CeOBiS2 (P4/nmm): theory against experiment

Lattice constant c. Calculations give 13.47 Å with rev-vdW-DF2 and 13.38 Å with GGA-PBEsol. Measurements give 13.573 Å (single crystal, 293 K, single-crystal X-ray diffraction) and 13.49 Å (single crystal, 295 K, single-crystal X-ray diffraction).

Lattice constant a. Calculations give 3.957 Å with GGA-PBEsol and 3.995 Å with rev-vdW-DF2. In the lab it is 4.019 Å (single crystal, 293 K, single-crystal X-ray diffraction).